Ba5(BO3)3F [#62], on the r2SCAN structure; HISS; calculated energy gap 6.48 eV [experimental value: optical gap = 5.3 eV (orthorhombic, Sr5(BO3)3F type, single crystal, 300 K, optical absorption)]
rock-salt CsH [Fm-3m]; LAK; cell parameter a 6.369 Å [experimental value: a = 6.38 Å (NaCl type (B1))]
BaCuSeF [#129]; r2SCAN+D3; average volume per atom 20.1 A^3/atom
rocksalt EuTe [#225]; vdW-DF2; transverse optical phonon frequency at the Γ point 96.1 1/cm [experimental value: zone-centre TO phonon = 102.3 cm⁻¹ (IR measurements)]